1. C10H14O4Pt [#2], -2.4% biaxial strain parallel to (001): r2SCAN+D3(BJ) volume 8.8 Å³/atom; vs measured: unstrained C10H14O4Pt (P-1): volume = 9.54 Å³/atom (200 K, diffraction)
2. L12 LaSn3: PBEsol volume 26.5 Å³/atom; vs measured: volume = 27.17 Å³/atom (diffraction)
3. Mn2Fe4CoNi5 intermetallic [#25], uniaxial [010] strain of +0.5%: PET-OMat-S (machine-learned potential) volume 11.1 Å³/atom
4. C10F8 [#14], at a pressure of 1.5 GPa: PET-OMat-S+D3(BJ) (machine-learned potential) (remark: doubtful: it relaxed to a cell whose proportions differ from the given one's by over 8%) volume 11.6 Å³/atom; vs measured: C10F8 (P21/c) at ambient pressure: volume = 11.76 Å³/atom (100 K, diffraction)
5. 9R-BaRuO3 [#166], uniaxial [1-100] strain of +1.5%: SevenNet-l3i5 (machine-learned potential) volume 14.4 Å³/atom; vs measured: unstrained BaRuO3 (R-3m): volume = 13.78 Å³/atom (diffraction)
6. CsO2Cl [Cmcm], -1.5% biaxial strain in the (100) plane: r2SCAN volume 22.7 Å³/atom
7. HfZr2SiC4 [#156], at a pressure of 2.5 GPa: r2SCAN volume 14.6 Å³/atom
8. Zn3SeTe2 [#119]: PET-MAD-S 1.6 (machine-learned potential) volume 26.5 Å³/atom
9. Zn2Cd3S3Se2 [#160]: HSE06 volume 24.5 Å³/atom
10. InGa3N3Sb [#156]: LDA volume 16.1 Å³/atom
11. GaAlAsSb [#156]: r2SCAN volume 26.1 Å³/atom
12. Fe3Ir13 [Amm2]: PET-OMat-S (machine-learned potential) volume 14.0 Å³/atom
13. lead titanium oxide PbTi4O9 [#5]: HSE06 volume 13.8 Å³/atom
14. Fr3RbAu4 intermetallic [#47]: r2SCAN volume 39.4 Å³/atom
15. barium ruthenium zinc oxide Ba2RuZnO6 [#225]: r2SCAN+D3(BJ)-ATM (remark: not the ground state) volume 13.0 Å³/atom
16. Sr2Mo2CP2 [#12], +2% biaxial strain parallel to (100): r2SCAN volume 20.6 Å³/atom